Computed values

DFT (r2SCAN) gives F2 Li1 O2 Ta1 (Cmmm, no. 65) a volume of 11.2 Å³/atom.

G0W0 from HSE06 predicts that Fe1 Mn2 O6 W1 (P1, no. 1) has a least direct gap within one spin by G0W0 from HSE06 of 2.17 eV, a splitting of the conduction edge between the spins by G0W0 from HSE06 of 0.05 eV, a band gap by G0W0 from HSE06 of 2.05 eV and a splitting of the valence edge between the spins by G0W0 from HSE06 of 1.43 eV.

DFT (r2SCAN) gives Fe2 Na3 O5 (P1, no. 1) a calculated least direct gap of 1.35 eV.

DFT (PBE) predicts that As5 Fe12 (R32, no. 155) has a formation energy of -0.06 eV/atom.

r²SCAN+U gives KFeGeO4 (P321) a net magnetic moment of 0.00 μB/atom.

DFT (r2SCAN) gives F6 Lu1 Y1 (P3̄, no. 147) a density of 6.05 g/cm³, an energy above competing phases of 17 meV/atom and a cohesive energy of 6.14 eV/atom.

DFT (PBE) gives MgCdW3N6 (R3) a density of 10.05 g/cm³, an energy above competing phases of 221 meV/atom, a cohesive energy of 5.68 eV/atom and a states at Fermi level of 0.40 per eV per atom.

DFT (PBE) gives B1 Ca1 Ni4 (P6/mmm, no. 191) a volume of 12.6 Å³/atom. Measurements on it find a volume of 12.68 Å³/atom (diffraction).

DFT (r2SCAN) gives Ca2 Ir3 Si1 (R3̄m, no. 166) a density of 11.02 g/cm³, an energy above competing phases of 59 meV/atom, a cohesive energy of 5.73 eV/atom and a states at Fermi level of 0.56 per eV per atom.

DFT (r2SCAN) predicts that Rb3LaF6 (P21/c) has a formation energy of -3.51 eV/atom.

DFT (r2SCAN) gives Al1 Be1 H8 Nb1 (P4̄2m, no. 111) a density of 2.35 g/cm³, an energy above competing phases of 245 meV/atom, a cohesive energy of 2.84 eV/atom and a states at Fermi level of 0.11 per eV per atom.

DFT (PBE) predicts that Ti3FeBe3Si2 (P-62m) has a formation energy of -0.45 eV/atom.